Simulation summary

We ran PBEsol+DMFT on Ca2V2N3 (#12) and found that its maximum long-time d-shell magnetic moment in the paramagnetic phase is 0.163 μB, its maximum instantaneous local moment of a d shell is 1.735 μB and its quasiparticle mass enhancement is 1.232.

We ran DFT-r2SCAN on Ag2HgSiSe2Te2 (#6) and found that its energy difference ΔE with respect to the Fmm2 ordered configuration is 0.388 meV atom⁻¹.

We ran mBEEF on PtAuS2 (P2/m) and found that its theoretical E_g is 0.00 eV.

We ran PET-OMat-S (machine-learned potential) on NiMgAs (F-43m) and found that its shear modulus (VRH average) is 42.59 GPa, its modulus of elasticity (Hill average) is 110.4 GPa, its elastic stiffness c11 is 140.4 GPa, its elastic stiffness c12 is 65.56 GPa, its elastic stiffness c44 is 46.44 GPa and its Poisson's ratio (Hill) is 0.297.

We ran TPSS on niobium(IV) carbide (NbC) (#187) (remark: doubtful: it includes the strain energy of another functional's geometry) and found that its total energy with respect to the NaCl-type structure is 426.6 meV atom⁻¹.

When C14H24Si2 (C2/m) is calculated with rVV10 (remark: doubtful: two programs disagree under rVV10), the m_e* is 2.38 mₑ.

We ran PET-OMat-S (machine-learned potential) on Ge2Si11C (Imm2) and found that its bulk modulus K is 90 GPa.

When CaMnSb2 (#129) is calculated with HSEsol, the theoretical E_g is 0.00 eV.

We ran SevenNet-0 (machine-learned potential) on D022 VPt3 (under uniaxial strain of -3% in the [001] direction, other dimensions fixed) and found that its E_strained − E_unstrained is 13.79 meV atom⁻¹ and its uniaxial stress (tension positive) is -10.04 GPa.

We ran EAM (force field) on Co4Ni5 (I4/mmm) and found that its bulk modulus K is 180 GPa.

When CoPdHf3Si4 (#8) is calculated with DFT-HSE06, the theoretical E_g is 0.00 eV.

We ran r2SCAN+rVV10 on In2Sn3S3Te3 (R3m) and found that its mean atomic volume is 27.7 A^3/atom.

When Pd2NiGe4 (#166) (using the Pd2NiSn4 cell parameters) is calculated with r2SCAN+rVV10, the density of states within about 0.2 eV of the Fermi energy is 0.499 states/eV per atom.

When Cs4MgCdPb2 (#12) is calculated with SOGGA (remark: doubtful: the gap is so narrow that the bands may be inverted), the harmonic average of the effective mass of holes over crystal directions is 0.476 mₑ.

We ran HSE06+D3 on C18H8N4O2 (#12) (external pressure of 1.5 GPa) and found that its a-axis length is 10.16 Å, its b lattice parameter is 15.75 Å, its c-axis lattice parameter is 3.659 Å, its mass per unit volume is 1.775 g/cm^3, its mean nearest-neighbour (NN) spacing is 1.198 Å and its minimum first-shell distance around C is 1.082 Å. In the lab, C18H8N4O2 (C2/m) shows a = 10.591, b = 16.035, c = 3.802 Å (296 K, X-ray diffraction, on the paper's own axes).

We ran PET-OMat-S (machine-learned potential) on Pt4HgCu5 (#123) and found that its mean atomic volume is 14.4 A^3/atom.

We ran mBEEF on Ga4Al4Se7S (#156) (remark: doubtful: it includes the strain energy of another functional's geometry) and found that its E_form is -0.73 eV/atom.

We ran DFT-HSE06 on Ga4Al3InAs6Bi2 (#8) and found that its average Bi-site bond length (4 nearest neighbors) is 2.672 Å.

When Ce3Ni2B2N3 (I4/mmm) (+1% biaxial strain in the (001) plane, other dimensions held) is calculated with HISS, the theoretical E_g is 0.00 eV.

When CsLiGeF6 (#149) is calculated with PBEsol+D3 (remark: doubtful), the harmonic average of the effective mass of holes over crystal directions is 2.872 mₑ.

When Mn5Ru (#189) is calculated with PET-OMat-S (machine-learned potential), the E_form is -0.01 eV/atom.

When La2Ir (#166) is calculated with vdW-DF-C09, the theoretical E_g is 0.00 eV.

We ran DFT-PBEsol on indium pyrosilicate (In2Si2O7) (#11) (uniaxial strain ∥ [100]: +0.75%) and found that its E_strained − E_unstrained is 0.234 meV atom⁻¹ and its uniaxial stress (tension positive) is 1.004 GPa.

When MgCdCo2Ni2In2 (#115) is calculated with DFT (LDA), the density of states within about 0.2 eV of the Fermi energy is 0.546 states/eV per atom, the highest spin magnetic moment among all atomic sites is 0.000 μB and the spin polarization around the Fermi energy is 3.48 %.

We ran HSE06+D3 on Hf2TiS2Se4 (#156) and found that its mean atomic volume is 23.6 A^3/atom.

We ran GFN1-xTB (tight binding) on SnGeSi4N8 (#6) (uniaxial strain ∥ [100]: +0.5%) and found that its theoretical E_g is 1.79 eV.

We ran G0W0+BSE on C8H9NOS (P-1) and found that its lowest direct exciton binding energy is 2.058 eV, its optical gap (lowest bright exciton) is 4.873 eV and its index of refraction n at a wavelength of 589 nm accounting for electron-hole attraction is 1.783.

When CrS (P63/mmc) is calculated with HSEsol (remark: not the ground state), the theoretical E_g is 0.00 eV.

We ran r2SCAN+D3(BJ) on C8H8N18O8 (#2) and found that its mean atomic volume is 10.1 A^3/atom. Measurements on it find a volume of 10.31 Å³/atom (85 K, diffraction).

When Mn2Au3 (#139) is calculated with BEEF-vdW, the density of states within about 0.2 eV of the Fermi energy is 0.449 states/eV per atom, the spin polarization around the Fermi energy is -31.65 % and the highest spin magnetic moment among all atomic sites is 3.939 μB.

When Ba2In (#189) is calculated with HSE12, the mean atomic volume is 46.9 A^3/atom.

When Y3TiAl2O9 (P-3m1) is calculated with DFT-HSE06, the theoretical E_g is 0.00 eV.